Calculated properties

Q: What does MACE-MPA-0 (machine-learned potential) give for monoclinic SnPtO4 (P2/m) (remark: doubtful)?
A: The Voigt–Reuss–Hill shear modulus is 72.03 GPa, the Hill Young's modulus EH is 189.9 GPa, the Poisson's ratio νH in the Hill approximation is 0.318, the isotropic aggregate VP is 5.579 km/s, the S-wave velocity of the polycrystalline material is 2.881 km/s and the elastic-constant Debye temperature TD is 418.9 K.

Task: estimate the GGA-PBEsol result for rhombohedral Li2MgZnN2 (R3m).
Answer: incompressibility 112 GPa

Q: What does optB88-vdW give for hexagonal RbICl2 (P63/mmc)?
A: The hole eff. mass (directional harmonic avg.) is 2.095 mₑ, the elastic stiffness constant C11 is 11.01 GPa, the elastic stiffness constant C12 is 8.77 GPa, the elastic stiffness constant C13 is 11.35 GPa and the elastic stiffness constant C33 is 21.05 GPa.

Task: estimate the PET-OMAD-S (machine-learned potential) result for TiRhAl2 (P-6m2).
Answer: V/N 14.9 Å3/atom

Q: What does rVV10 give for trigonal SnB2O3Br2 (P31m)?
A: The lowest optical phonon frequency at Γ (imaginary shown as negative) is -113.5 cm-1.

Q: What does r²SCAN give for rhombohedral Ga2PSb (R3m) (+1.2% equibiaxial strain in (0001)) (remark: without LO-TO splitting)?
A: The ω_max(Γ) is 354 cm-1.

Task: estimate the GGA-PBEsol result for La2Rh4ZnIn5 (Cmmm).
Answer: V/N 20.5 Å3/atom

When Sr3PbO (Pm-3m) is measured, the volume is 27.32 Å³/atom (diffraction).
Q: What does MACE-MPA-0+D3(BJ) (machine-learned potential) give for inverse perovskite Sr3PbO?
A: The V/N is 26.9 Å3/atom.